C2H7N (P21/c): theory against experiment

Volume
- calculated, r2SCAN+rVV10: 7.14 Å³/atom
- expt.: 8.25 Å³/atom (180 K, diffraction)
- expt.: 7.98 Å³/atom (150 K, diffraction)